{"compound": "GeSSe", "system": "two-dimensional crystal, +2% in-plane biaxial strain", "method": "PBE+D3(BJ)-ATM+SOC", "remark": "doubtful: the gap is so narrow that the bands may be crossed or inverted", "theoretical smallest direct gap [eV]": 0.719}
{"compound": "Pb2Pd3As", "space_group": "R-3m", "method": "r²SCAN+SOC", "density of states within about 0.2 eV of the Fermi energy [states/eV per atom]": 0.346}
{"compound": "Ba2PbSnO6", "space_group": "Fm-3m", "method": "SevenNet-l3i5+D3(BJ) (machine-learned potential)", "lowest Γ-point phonon frequency excluding acoustic modes (imaginary reported as negative) [cm-1]": -100.7}
{"compound": "PbBi2TiO6", "space_group": "R3", "method": "LDA+U", "lowest Γ-point phonon frequency excluding acoustic modes (imaginary reported as negative) [cm-1]": 89.50}
{"compound": "WPtS2Se2", "space_group": "P3m1", "method": "optB88-vdW", "remark": "doubtful", "density of states within about 0.2 eV of the Fermi energy [states/eV per atom]": 0.175}
{"compound": "HfTiC", "space_group": "R3m", "method": "PBEsol", "cell length a [Å]": 3.170, "lattice parameter c [Å]": 14.90, "calculated density [g/cm^3]": 9.155, "mean NN distance [Å]": 2.159, "shortest C–X distance (X in the first shell) [Å]": 2.109, "d_max from C to its first coordination shell [Å]": 2.261}
{"compound": "WSe3", "space_group": "Imma", "method": "PBE", "density of states within about 0.2 eV of the Fermi energy [states/eV per atom]": 0.542}
{"compound": "NaAgO", "space_group": "I4/mmm", "system": "initial space group I-4m2", "method": "PBE", "remark": "doubtful: it includes the strain energy of another functional's geometry", "ΔE relative to I4/mmm [meV per atom]": -0.01}
{"compound": "ordered Mg0.125Zn0.875O", "space_group": "Pm", "system": "-1.5% strain along [001], no Poisson relaxation", "method": "PBE", "hole effective mass mh* harmonically averaged over directions [m_e]": 0.567, "strain energy per atom [meV per atom]": 1.604, "uniaxial stress (tension positive) [GPa]": -2.835}
{"compound": "willemite-II Si3N4", "space_group": "I-43d", "system": "at 6 GPa", "method": "PBEsol", "remark": "without LO-TO splitting", "top zone-centre optical mode [cm-1]": 947, "lab value": "Si3N4 (P63/m) at ambient pressure: highest zone-centre phonon 1047 cm⁻¹ (Raman)"}
{"compound": "HfTi2IrSi4", "space_group": "Pm", "system": "biaxially strained by +2.4% in the (001) plane", "method": "MACE-MPA-0 (machine-learned potential)", "volume [Å³/atom]": 15.2}
{"compound": "Mo2ReS3Se3", "system": "two-dimensional crystal, +0.75% in-plane biaxial strain", "method": "PET-MAD-S 1.6 (machine-learned potential)", "strain energy per atom [meV per atom]": 1.542, "mean normal membrane stress (tension positive) [N/m]": 1.056}
{"compound": "fcc Fe", "method": "PBE", "remark": "not the ground state; doubtful", "isotropic aggregate VP [km s⁻¹]": 6.480, "polycrystalline shear wave velocity [km s⁻¹]": 4.003, "elastic Debye temperature θD [K]": 599.6, "lab value": "Fe (Im-3m): longitudinal speed of sound 5960 m/s, or 5.96 km/s (298 K, Armco iron), transverse speed of sound 3240 m/s (293 K), Debye temperature 477 K (compiled low-temperature limit)"}
{"compound": "ordered Si0.5Ge0.5", "space_group": "I-4m2", "method": "GFN1-xTB (tight binding)", "volume [Å³/atom]": 17.9}
{"compound": "Ti2CS2", "space_group": "I4/mmm", "system": "biaxially strained by +0.5% in the (001) plane", "method": "r²SCAN+rVV10", "remark": "doubtful", "density of states within about 0.2 eV of the Fermi energy [states/eV per atom]": 0.207}
{"compound": "Al5P3As2", "space_group": "R3m", "method": "PET-MAD-S 1.6 (machine-learned potential)", "polycrystalline shear modulus in the Voigt-Reuss-Hill approximation [GPa]": 44.26, "VRH Young's modulus [GPa]": 110.9, "elastic stiffness constant C11 [GPa]": 142.3, "elastic stiffness constant C12 [GPa]": 45.44, "elastic stiffness constant C13 [GPa]": 36.15, "elastic stiffness constant C33 [GPa]": 153.4}
{"compound": "Cs2Pb2Cl3I3", "space_group": "P-4m2", "method": "PBEsol", "theoretical E_gap [eV]": 1.87}
{"compound": "MnNi2Si", "space_group": "P42/mmc", "method": "PW91", "remark": "not the ground state", "near-EF spin polarization [%]": -30.93, "largest atomic spin magnetic moment [Bohr magnetons]": 3.134}
{"compound": "ordered Ge0.25Si0.75", "space_group": "P3m1", "method": "PBE", "volume [Å³/atom]": 21.3}
{"compound": "SiO2", "space_group": "Pna21", "system": "+2.4% [001] uniaxial strain", "method": "PBEsol", "theoretical smallest direct gap [eV]": 5.587, "lab value": "unstrained SiO2 (P42/mnm): optical gap 8.75 eV (single crystal, 290 K, optical absorption threshold)"}
{"compound": "cubic perovskite PbSnO3", "system": "+2% [001] uniaxial strain", "method": "CHGNet 0.3.0 (machine-learned potential)", "volume [Å³/atom]": 14.2, "lab value": "unstrained PbSnO3 (Fd-3m): volume 15.39 Å³/atom (diffraction)"}
{"compound": "La3Mo2N3O4", "space_group": "Immm", "method": "r²SCAN", "remark": "doubtful: it includes the strain energy of another functional's geometry", "E_form [eV per atom]": -2.29}
{"compound": "hexagonal close-packed Si", "method": "rev-vdW-DF2", "volume [Å³/atom]": 14.7, "lab value": "Si (Fd-3m): volume 20.02 Å³/atom (298 K, diffraction)"}
{"compound": "löllingite-type RuAs2", "system": "-0.75% [010] uniaxial strain", "method": "PBEsol", "me* [m_e]": 0.72}
{"compound": "wurtzite InSb", "space_group": "P63mc", "method": "PET-OMat-S+D3(BJ) (machine-learned potential)", "elastic stiffness constant C44 [GPa]": 13.67, "Poisson's ratio from the Hill-averaged bulk and shear moduli": 0.306, "HV (empirical estimate) [GPa]": 2.526, "isotropic aggregate VP [km s⁻¹]": 3.274, "polycrystalline shear wave velocity [km s⁻¹]": 1.730, "elastic Debye temperature θD [K]": 175.8, "lab value": "InSb (F-43m): Poisson's ratio 0.298 (isotropic average of measured elastic constants), Knoop hardness 2.16 GPa, longitudinal speed of sound 3.4 km/s, transverse speed of sound 1.91 km/s (293 K); InSb (phase not stated): Debye temperature 205 K (listed as high-temperature value)"}
{"compound": "Ag2Pb", "space_group": "Fm-3m", "method": "PBEsol", "calculated density [g/cm^3]": 9.905, "mean NN distance [Å]": 2.845, "cell length a [Å]": 6.570, "⟨dNN⟩ (Ag site, 4-fold coordination) [Å]": 2.845}
{"compound": "FeAs2", "space_group": "Pnnm", "method": "HSE06", "theoretical E_gap [eV]": 1.31, "lab value": "band gap 0.2 eV (marcasite, single crystal, electrical resistivity)"}
{"compound": "Pb4Cd4S7Se", "space_group": "Cm", "system": "+2.4% uniaxial strain along [001]", "method": "PBEsol", "volume [Å³/atom]": 28.6}
{"compound": "CLYC (Cs2LiYCl6)", "method": "HSE06+D3(BJ)", "theoretical smallest direct gap [eV]": 6.376, "lab value": "band gap 7.5 eV (estimate from optical spectroscopy)"}
{"compound": "In3ScO6", "space_group": "R3", "method": "MACE-MPA-0 (machine-learned potential)", "volume [Å³/atom]": 12.9}
{"compound": "ZrSnTe4", "space_group": "Cmmm", "method": "r²SCAN", "density of states within about 0.2 eV of the Fermi energy [states/eV per atom]": 0.439}
{"compound": "ZnPtF6", "space_group": "R-3", "system": "constrained to the NiPtF6 lattice", "method": "HSEsol", "theoretical E_gap [eV]": 4.18}